Simulation summary

- tetragonal ordered Cd$_{0.5}$Zn$_{0.5}$S (space group P$\bar{4}$m2): HSE calculated energy gap 2.79 eV
- triclinic CuC$_{2}$N$_{2}$S$_{2}$ (space group P$\bar{1}$), -1% (010) biaxial strain: vdW-DF-cx calculated energy gap 0.00 eV; vs measured: unstrained CuC2N2S2 (triclinic chain structure, P-1): band gap 1.3 eV (powder, diffuse reflectance)
- rock-salt rubidium hydride, +1.5% (001) biaxial strain: vdW-DF-cx calculated energy gap 2.97 eV; vs measured: unstrained RbH (Fm-3m): optical gap 4.91 eV (at an unstated temperature, by optical transmission)
- tetragonal InPt$_{5}$Si (space group P4/mmm): r²SCAN calculated energy gap 0.00 eV
- thortveitite-type indium germanate (space group C2/m), at p = 5 GPa: HSE06@PBE calculated energy gap 3.75 eV; vs measured: In2Ge2O7 (C2/m) at ambient pressure: band gap 4.43 eV
- tetragonal TaBiCa$_{2}$O$_{6}$ (space group I4/m), at p = 2 GPa: DFT-LDA calculated energy gap 2.30 eV
- AlTaO4 (space group Cmc21): GGA-PBEsol calculated energy gap 3.24 eV
- CaPbO2 (space group Pmma): HSE06@PBE calculated energy gap 1.95 eV
- WZ indium phosphide, uniaxial strain ε = +1.2% along [0001]: PBE0@PBE calculated energy gap 1.93 eV; vs measured: InP (P63mc): band gap 1.42 eV (nanostructure, 300 K, photoluminescence)
- orthorhombic ordered Ba$_{0.5}$Sr$_{0.5}$ZrO$_{3}$ (space group Amm2), biaxially strained by +3% in the (010) plane, cell otherwise fixed: GGA-PBE calculated energy gap 3.09 eV
- CaMnF4 (space group I4/mcm): GGA-PBE calculated energy gap 2.32 eV
- trigonal ordered W$_{0.5}$Mo$_{0.5}$Te$_{2}$ (space group P$\bar{3}$m1), +2% [0001] uniaxial strain, lateral dimensions fixed: DFT-LDA calculated energy gap 0.73 eV
- monoclinic Ga$_{2}$GeSiO$_{7}$ (space group Cm): HSE06@PBE calculated energy gap 4.87 eV
- C49 TiSi2 (space group Cmcm): GGA-PBE calculated energy gap 0.00 eV; vs measured: band gap 0 eV (C49, metallic, no gap)
- trigonal SrGeAs$_{2}$ (space group P3m1): GGA-PBE calculated energy gap 0.00 eV
- Rb3NbSe4 (space group I-42m): GGA-PBE calculated energy gap 2.04 eV